DFT results

PBEsol run on (110) AlCoCu surface (F-43m), film 5.9 angstroms in thickness (remark: doubtful) finished: work function = 4.24 eV
r2SCAN run on beryllium monoxide (P42/mnm) finished: theoretical widest gap near the Fermi level = 8.050 eV, theoretical gap between filled and empty levels = 8.050 eV; vs measured: BeO (wurtzite, P63mc): band gap = 10.6 eV
PBE run on (001) anatase-type tin(IV) oxide surface, film 15.6 angstroms in thickness finished: mean distance to the nearest neighbour = 2.089 Å, distance between the film's outermost nuclei = 14.16 Å, shortest distance between two atoms = 2.080 Å
PBEsol run on CNNbZr (R3m) finished: lattice constant a = 3.186 Å, lattice constant c = 15.67 Å
rVV10 run on Ge4Se3S (R3m) finished: elastic constant C33 = 37.93 GPa, elastic constant C44 = 27.18 GPa, highest zone-centre vibration of the computed cell = 208.6 cm⁻¹, energy of mixing from GeS and GeSe in the R3m structure = 4.380 meV/atom, Poisson's ratio (Hill average) = 0.259
LDA run on ordered Hf0.25Zr0.75Se2 (P-3m1), nanosheet, thickness 1 layer finished: electron affinity = 5.43 eV
RPBE run on (11-20) NiAs-type chromium(II) telluride surface, film 8.2 angstroms in thickness finished: density of states within about 0.4 eV of the Fermi level = 0.474 states/eV per atom, spin polarisation near the Fermi level = 75.85 %, largest spin moment on one atom = 3.741 μB
PBEsol+D3(BJ) run on smithsonite (ZnCO3) (R-3c), neutral Zn vacancy, 40-atom cell, from the pure elements (remark: doubtful: it includes the strain energy of another functional's geometry) finished: formation energy = 6.00 eV
PBEsol run on aluminium nitride (F-43m), P substitutional on N, 1 of 27 replaced finished: theoretical widest gap near the Fermi level = 2.130 eV, theoretical gap between filled and empty levels = 2.130 eV; vs measured: undoped AlN (zincblende, F-43m): band gap = 5.4 eV (indirect)
LDA run on ordered InP0.8As0.2 (I-4m2) finished: theoretical band gap = 0.00 eV
LDA run on (100) CuF8Rh surface (Imm2), film 6.2 angstroms in thickness finished: magnetic moment = 0.18 μB per atom
PBE+D3(BJ) run on InGaSSe (P63mc), sheet, 1 layer finished: mean distance to the nearest neighbour = 2.514 Å, height between the outermost atoms = 5.052 Å, lattice constant a = 3.798 Å